Calculated properties

monoclinic Y4SbP2Se [P2/m] by r²SCAN → formation energy -1.85 eV atom⁻¹
orthorhombic Ta3WCo2 [Fmm2], (001) plane strained biaxially by -1.5% by EAM (force field) (remark: without LO-TO splitting) → ω_max(Γ) 333 cm-1
rhombohedral La4Sc [R-3m], under an applied pressure of 1 GPa by GGA-PBEsol (remark: without LO-TO splitting) → ω_max(Γ) 153 cm-1
trigonal TiSi2C3 [P3m1], (10-10) plane strained biaxially by -0.5% by GGA-PBEsol → strain energy per atom 0.802 meV atom⁻¹, direction-averaged in-plane stress σip (positive for tension) -2.238 GPa
monoclinic InAlGaAs2P [Cm] by GGA-PBEsol → Vickers hardness HV from an empirical formula 5.562 GPa, longitudinal wave velocity of the polycrystalline aggregate 5.054 km s⁻¹, transverse sound velocity vt of the polycrystalline aggregate 2.830 km s⁻¹, Debye temperature from elastic constants 326.9 K
orthorhombic AgScZr2 [Pmm2], at the lattice parameters of MgScZr2 by LDA → electronic density of states near the Fermi level (within about 0.2 eV) 1.427 states/eV per atom, Fermi velocity averaged over the Fermi surface 2.050 10⁵ m/s
rhombohedral CaReF6 [R-3] by HSE → computed bandgap energy 4.06 eV
cubic Ba4PoTe3 [Pm-3m], (001) plane strained biaxially by +0.8% by HSE → computed bandgap energy 2.26 eV
cubic manganese aluminum [Pm-3m], (111)-plane biaxial strain: +2%, cell clamped out of plane by SCAN+rVV10 → computed bandgap energy 0.00 eV
CsCa2TaO5 [Immm] by r2SCAN+D3(BJ)-ATM → frequency of the lowest Γ-point optical mode (negative values denote imaginary frequencies) 88.44 cm-1, orientationally averaged electronic relative permittivity εr,∞ 3.915, long-wavelength refractive index n∞ averaged over polarisation directions 1.979
orthorhombic ordered Sc0.25Ga0.5Al0.25N [Amm2] by MACE-MPA-0 (machine-learned potential) → mean atomic volume 12.1 A^3/atom
tetragonal lithium arsenate [I-42m] by PET-OMat-S (machine-learned potential) (remark: without LO-TO splitting) → ω_max(Γ) 765 cm-1 [experiment: Li3AsO4 (Pnma): highest zone-centre phonon 888 cm⁻¹ (powder, infrared absorption)]
tetragonal TiPt6Pd [P4/mmm], (001) plane strained biaxially by -1% by r²SCAN → frequency of the lowest Γ-point optical mode (negative values denote imaginary frequencies) 85.02 cm-1
CaScGe2 [Amm2] by AM05 → electronic density of states near the Fermi level (within about 0.2 eV) 0.599 states/eV per atom, Fermi velocity averaged over the Fermi surface 3.672 10⁵ m/s
TiAlTa2C4 [P2/m] by PET-MAD-S 1.6 (machine-learned potential) → formation energy -0.61 eV atom⁻¹
AgAlSe2 [P3m1], -1.5% biaxial strain in the (0001) plane, other dimensions held by PBEsol+D3(BJ) → computed bandgap energy 0.80 eV [experiment: unstrained AgAlSe2 (chalcopyrite, I-42d): band gap 2.55 eV]